Computed values

Task: estimate the OFR2 result for CaYCuAg in F-43m.
Answer: calculated band gap 0.00 eV

Q: What does mTASK give for BaPdO3 in R-3?
A: The calculated band gap is 1.25 eV.

Q: What does HSE06 hybrid DFT give for W2Al2S5O3 in P1 (remark: doubtful)?
A: The calculated band gap is 0.67 eV.

Task: estimate the M06-SX result for W2Se3Te in P3m1.
Answer: calculated band gap 1.42 eV

Q: What does r2SCAN meta-GGA give for MgTiN2 in R-3m?
A: The calculated band gap is 0.65 eV.

Q: What does HSE06 hybrid DFT give for CdHgBe5S7 in R3m?
A: The calculated band gap is 2.26 eV.

Task: estimate the LMBJ result for K2CdSnS4 in I-42m (at 1.5 GPa).
Answer: calculated band gap 3.36 eV
As measured, K2CdSnS4 (monoclinic) at ambient pressure has a band gap of 2.2 eV.

Task: estimate the HSE06 hybrid DFT result for Li3PO4 in I-42m.
Answer: calculated band gap 7.99 eV
In experiments on Li3PO4 (Pnma), the optical gap is 8.37 eV (single crystal, 78 K, optical absorption edge at K = 100 cm-1).

Task: estimate the HSE06 hybrid DFT result for Sc3Pt2Al in Immm (-3% biaxial strain in the (001) plane).
Answer: calculated band gap 0.00 eV

Task: estimate the BEEF-vdW result for Ti2NbAl9 in P-3m1.
Answer: calculated band gap 0.00 eV

Task: estimate the optB88-vdW result for CaZn2Si in R-3m.
Answer: calculated band gap 0.00 eV

Task: estimate the DFT (PBEsol) result for LiZn2AlO4 in I-42m.
Answer: calculated band gap 2.45 eV

Q: What does GFN1-xTB (tight binding) give for GeC in R-3m (+1.5% biaxial strain in the (10-10) plane)?
A: The calculated band gap is 0.94 eV.

Task: estimate the HSE06+D3(BJ) result for ordered Zr0.75Ti0.25Se2 in R-3m.
Answer: calculated band gap 0.60 eV

Task: estimate the GW (G₀W₀@r2SCAN) result for c-Hf3N4.
Answer: calculated band gap 1.62 eV
Measurements on it find a band gap of 1.8 eV (at an unstated temperature, by x-ray absorption and emission).

Task: estimate the HSE06 hybrid DFT result for CaSnAs2 in I-42d.
Answer: calculated band gap 1.45 eV

Task: estimate the DD-r2SCANH result for pyrite-type MgF2.
Answer: calculated band gap 13.26 eV
As measured, MgF2 (P42/mnm) has a band gap of 12.4 eV (reflectance).

Q: What does WC give for wolframite-type InVO4 in P2/c?
A: The calculated band gap is 1.63 eV.

Task: estimate the HSE06 hybrid DFT result for ordered CdSe0.25Te0.75 in Pm (-1% biaxial strain in the (001) plane).
Answer: calculated band gap 1.30 eV

Q: What does MS0 give for Cu2CdTiS2Se2 in Fmm2?
A: The calculated band gap is 0.74 eV.

Q: What does DSH give for BaB2SiS6 in P1?
A: The calculated band gap is 4.33 eV.

Task: estimate the HSE06 hybrid DFT result for ordered Ge0.375Sn0.625 in R3m.
Answer: calculated band gap 0.00 eV

Q: What does sX-LDA give for Rb3InP2 in Ibam?
A: The calculated band gap is 0.71 eV.

Task: estimate the HSE06 hybrid DFT result for Bi4S3O4 in Amm2.
Answer: calculated band gap 2.03 eV

Q: What does HSE06 hybrid DFT give for CdAg in I41/amd?
A: The calculated band gap is 0.00 eV.
Experiment gives CdAg (Pm-3m) a band gap of 0 eV (metallic, no gap).

Task: estimate the WC result for Li2SrS2 in P-3m1 (on the lattice of Li2SrSe2).
Answer: calculated band gap 3.21 eV

Task: estimate the GFN1-xTB (tight binding) result for Mo3S3Se2Te in Cm (-1.5% biaxial strain in the (001) plane) (remark: doubtful: it relaxed to a cell whose proportions differ from the given one's by over 8%).
Answer: calculated band gap 1.09 eV

Task: estimate the HISS result for HfNi5 in Cmmm (+1.5% biaxial strain in the (100) plane).
Answer: calculated band gap 0.00 eV

Q: What does WC give for SrY2F8 in C2/m?
A: The calculated band gap is 7.07 eV.

Q: What does HSE06 hybrid DFT give for Rb2NaRhI4Br2 in C2/m?
A: The calculated band gap is 2.26 eV.

Q: What does HSE06 hybrid DFT give for CdGaAlSSe3 in P1 (+1% biaxial strain in the (001) plane)?
A: The calculated band gap is 2.89 eV.

Task: estimate the PBEsol+SOC result for HfNbTiN3 in P312.
Answer: calculated band gap 0.00 eV